Computed values

formula	symmetry	system	experimental value	functional	remark	result
Sr2CaMgF8	I4/mmm	-	-	PET-MAD-S 1.6 (machine-learned potential)	doubtful: the cell and its end members may not have kept one structure	enthalpy of mixing ΔH_mix from the P4/mmm end members SrCaF₄ and SrMgF₄ 4.415 meV/atom
monoclinic Sr₂CaTeO₆	P2₁/c	nitrogen incorporated on the oxygen sublattice (N_O) (site 3 of 3), 4.17% N-doped	-	PBEsol	-	total spin moment per cell 1 Bohr magnetons; largest local spin magnetic moment μ_spin 0.510 Bohr magnetons
Hf2S3Se	Cm	sheet, 1 layer	-	MACE-MPA-0+D3(BJ) (machine-learned potential)	-	formation enthalpy -1.52 eV/atom
GaAl3	C2/m	(010) surface, 14.6 Å film	-	rev-vdW-DF2	-	calculated bandgap energy 0.00 eV
(010) orthorhombic NbMo surface	Cmmm	film thickness 9.1 Å	-	PBEsol	-	specific surface energy 2.73 J/m^2
(110) tetragonal Hf₄TiN₅ surface	I4/mmm	film thickness 8.9 Å	-	RPBE	-	vacuum work function 1.68 eV
(001) pyrite-type ruthenium diselenide surface	-	film thickness 8.9 Å	bulk RuSe2 (Pa-3): optical gap = 1.0 eV (300 K, direct)	PBEsol	-	calculated bandgap energy 0.59 eV
trigonal CdZnO₂	P3m1	neutral interstitial fluorine atom (Fᵢ), pure-element reservoirs, 36-atom supercell	-	PBEsol	-	E_form -0.90 eV
Ga2PSb	P3m1	neutral Ga vacancy (next to 1 P and 3 Sb), 36-atom cell	-	PBEsol	doubtful	DOS within ~0.4 eV of EF 0.162 states/eV per atom
trigonal TaWC	P3m1	-	-	r2SCAN+SOC	-	DOS within ~0.4 eV of EF 0.343 states/eV per atom
Co2Cu3	R-3m	-	-	EAM (force field)	-	VRH shear modulus G 57.96 GPa; Young's modulus (Voigt–Reuss–Hill average) 152.1 GPa; C11 241.8 GPa; C12 98.42 GPa; C13 71.71 GPa; C33 247.7 GPa
(100) tetragonal GeSiO₄ surface	P4̄2₁m	film thickness 8.6 Å	-	PBEsol	-	calculated direct band gap 2.909 eV
MgSnO2	Pm	neutral O vacancy (site 4 of 6), 24-atom cell	-	HSE06@PBE	-	calculated largest spacing between adjacent energy levels near the Fermi level 0.497 eV; calculated electronic gap between occupied and empty levels 0.497 eV
cubic Co₄AlFe₃	Im3̄m	-	-	PBE	-	DOS within ~0.4 eV of EF 0.560 states/eV per atom; spin polarization ratio near the Fermi energy -30.89 %; largest local spin magnetic moment μ_spin 2.776 Bohr magnetons; enthalpy of mixing ΔH_mix from the Pm3̄m end members CoFe and CoAl 4.067 meV/atom
trigonal magnesium germanium nitride	P3m1	-	MgGeN2 (Pna21): band gap = 4.28 eV (film, optical transmittance)	PBE	-	calculated direct band gap 0.214 eV
Sn2Ge2SeS7	-	sheet	-	PBEsol	doubtful	IP 6.40 eV
trigonal TaMoN₂	P3	neutral molybdenum vacancy defect (v_Mo) (site 2 of 3), 36-atom supercell	-	r2SCAN	-	DOS within ~0.4 eV of EF 0.328 states/eV per atom
orthorhombic Mg₅ZnO₆	Cmmm	neutral oxygen vacancy defect (v_O) (site 3 of 4), 24-atom supercell	-	HSEsol	-	calculated largest spacing between adjacent energy levels near the Fermi level 2.536 eV; calculated electronic gap between occupied and empty levels 2.536 eV
trigonal CdZn₂SeTe₂	P3m1	-	-	PBEsol	-	calculated bandgap energy 0.17 eV
epsilon-Au₃In	-	-	a = 4.746, b = 5.864, c = 5.168 Å (diffraction, on the paper's own axes)	PBEsol	-	lattice parameter a 4.707 Å; b 5.911 Å; unit-cell edge length c 5.144 Å
(110) chalcopyrite copper gallium diselenide surface	-	film thickness 10.0 Å	-	PBEsol+U	doubtful: it includes the strain energy of another functional's geometry	specific surface energy 0.43 J/m^2
orthorhombic Sn₄SiGe₅	Imm2	antimony incorporated on the tin sublattice (Sb_Sn) (site 2 of 4), 5% Sb-doped	-	r2SCAN	-	DOS within ~0.4 eV of EF 0.099 states/eV per atom
Cd3ZnSe2Te2	Cm	-	-	PET-OMat-S (machine-learned potential)	-	VRH shear modulus G 16.09 GPa; Young's modulus (Voigt–Reuss–Hill average) 42.62 GPa; Poisson's ratio (Voigt–Reuss–Hill average) 0.325; polycrystalline longitudinal elastic wave velocity vl 3.381 km s⁻¹; speed of sound (shear waves, polycrystal) 1.722 km s⁻¹; elastic Debye temperature θD 182.5 K
(100) orthorhombic GaAlO₃ surface	Pmn2₁	film thickness 7.7 Å	-	PBE+D3(BJ)	doubtful: the cells may differ in a second way, such as a distortion that only some of them made, so their differences needn't come from the stated change	electron affinity (EA) 4.13 eV